DFT results

| crystal | space group | case | lab value | functional | remark | result |
|---|---|---|---|---|---|---|
| BaLaZn₂Si₂ | P-3m1, no. 164 | +2% biaxial strain in the (0001) plane | - | hybrid DFT (HSE06) | - | lowest optical phonon at the zone centre (negative if imaginary) 71.36 cm⁻¹ |
| L10 NiPd | - | - | - | TPSS | - | net magnetic moment 0.53 μB per atom |
| SrCaLa₂Pd₄As₄ | C2/m, no. 12 | - | - | hybrid DFT (HSE06) | - | density of states within about 0.4 eV of the Fermi level 0.228 states/eV per atom; energy of mixing from SrLaPd2As2 and CaLaPd2As2 in the P-3m1 structure 4.716 meV/atom |
| HfAuAg₂ | I4/mmm, no. 139 | - | - | DFT (PBEsol) | - | bulk modulus 149 GPa |
| WSnS₂Se₂ | R3m, no. 160 | - | - | r²SCAN+rVV10 | - | lattice constant a 3.447 Å; lattice constant c 37.92 Å; density 6.697 g/cm³; mean distance to the nearest neighbour 2.547 Å |
| MgSnS₂ | P3m1, no. 156 | - | - | DFT (PBEsol) | - | mean electron effective mass 0.33 electron masses |
| PtTe2 | P-3m1 | +0.5% uniaxial strain along [11-20] | PtTe2 (1T monolayer, P-3m1): band gap 0.51 eV (monolayer, film, scanning tunneling spectroscopy) | r²SCAN-L | - | theoretical band gap 0.00 eV |
| Se | Cmcm | - | Se (P3221): smallest direct gap 1.95 eV (at an unstated temperature) | r²SCAN+rVV10 | - | theoretical smallest direct gap 1.018 eV |
| RbLi2Sb | Fm-3m | - | - | DFT (PBEsol) | - | density 3.740 g/cm³; mean distance to the nearest neighbour 3.171 Å; lattice constant a 7.323 Å; mean distance from the Rb site to its 8 nearest neighbours 3.171 Å |
| Ba2AgCuAs2 | P-6m2 | - | - | hybrid DFT (HSE06) | without LO-TO splitting | highest zone-center phonon frequency 182 cm⁻¹ |
| SrAlSn₃ | I4mm, no. 107 | - | - | SOGGA11 | - | theoretical band gap 0.00 eV |
| SrCaPt₂Zn | Imm2, no. 44 | - | - | DFT (r2SCAN) | - | formation energy -0.89 eV per atom |